Simulation summary

With r2SCAN+U, we obtain for orthorhombic WO2 (tungsten dioxide) (space group Pnma) a volume of 13 Å³ per atom. As measured, WO2 (P21/c) has a volume of 11.09 Å³/atom (diffraction). Calculations on monoclinic Ti2Fe2O7 (space group C2/m) with r2SCAN+U yield a volume of 10 Å³ per atom. With r2SCAN+rVV10, we obtain for trigonal GeIrF8 (space group P-31m) a volume of 12 Å³ per atom. With DFT (r2SCAN), we obtain for orthorhombic Ag3Sc2Ge3 (space group Pmmn) a volume of 18 Å³ per atom. With DFT (r2SCAN), we obtain for monoclinic AlB3O6 (aluminum metaborate) (space group C2/c) a volume of 7 Å³ per atom. With DFT (r2SCAN), we obtain for rhombohedral AlScCa3Sb4 (space group R3c) a volume of 29 Å³ per atom. With r2SCAN+rVV10, we obtain for orthorhombic CrP2N5 (space group Pbam) a volume of 10 Å³ per atom. Calculations on rhombohedral La5Sb4P (space group R-3m) with r2SCAN+rVV10 yield a volume of 33 Å³ per atom. Calculations on Zn2Ni2O5 (space group Cmm2) with r2SCAN+U yield a volume of 10 Å³ per atom. With r2SCAN+U, we obtain for orthorhombic Mg2Ba3O5 (space group Cmc2_1) (spin polarization neglected) a volume of 18 Å³ per atom. With DFT (r2SCAN), we obtain for hexagonal TiBa3N3 (space group P6_3/m) a volume of 28 Å³ per atom. With r2SCAN+rVV10, we obtain for orthorhombic Ru3P4 (space group Pnma) a volume of 14 Å³ per atom. Calculations on Ni2WO6 (space group P-1) with r2SCAN+U yield a volume of 11 Å³ per atom. Calculations on monoclinic AuCa4Sb3 (space group C2/c) with DFT (r2SCAN) yield a volume of 32 Å³ per atom. Calculations on triclinic Ba2GeSiP4 (space group P1) with DFT (r2SCAN) yield a volume of 26 Å³ per atom. Calculations on BaMnF6 (space group R-3m) with r2SCAN+U yield a volume of 14 Å³ per atom. With DFT (r2SCAN), we obtain for orthorhombic AlMnCrSi3 (space group Amm2) a volume of 12 Å³ per atom. Calculations on monoclinic MnNiO3 (space group C2/m) with DFT (r2SCAN) yield a volume of 9 Å³ per atom. With r2SCAN+rVV10, we obtain for monoclinic AuCAs (space group Pm) a volume of 16 Å³ per atom. Calculations on orthorhombic Al2SiO5 (space group Cmc2_1) with DFT (r2SCAN) yield a volume of 13 Å³ per atom. Measurements on Al2SiO5 (P-1) find a volume of 9.19 Å³/atom (diffraction). With r2SCAN+rVV10, we obtain for triclinic MoHf2O7 (space group P-1) a volume of 12 Å³ per atom. Calculations on monoclinic RuCu3O5 (space group P2/m) with DFT (r2SCAN) yield a volume of 11 Å³ per atom. With r2SCAN+rVV10, we obtain for monoclinic Ni4P5 (space group C2/m) (spin polarization neglected) a volume of 13 Å³ per atom. Calculations on PtIn2Te5 (space group C2/m) with r2SCAN+rVV10 yield a volume of 29 Å³ per atom. With r2SCAN+rVV10, we obtain for orthorhombic SnFeMnSe3 (space group Cmcm) a volume of 22 Å³ per atom. With DFT (r2SCAN), we obtain for cubic PdMgTe (space group F-43m) a volume of 21 Å³ per atom. With DFT (r2SCAN), we obtain for NaMn4N4 (space group I4/m) a volume of 11 Å³ per atom. Calculations on NiIn2Sb3 (space group C2/c) with DFT (r2SCAN) yield a volume of 25 Å³ per atom. Calculations on triclinic Au2PbO5 (space group P1) with r2SCAN+rVV10 yield a volume of 14 Å³ per atom. With DFT (r2SCAN), we obtain for tetragonal In2W3Ti5 (space group P4/mmm) a volume of 17 Å³ per atom. With DFT (r2SCAN), we obtain for rock-salt magnesium polonide a volume of 29 Å³ per atom. With DFT (r2SCAN), we obtain for hexagonal Y5C (space group P6_3/mmc) a volume of 28 Å³ per atom.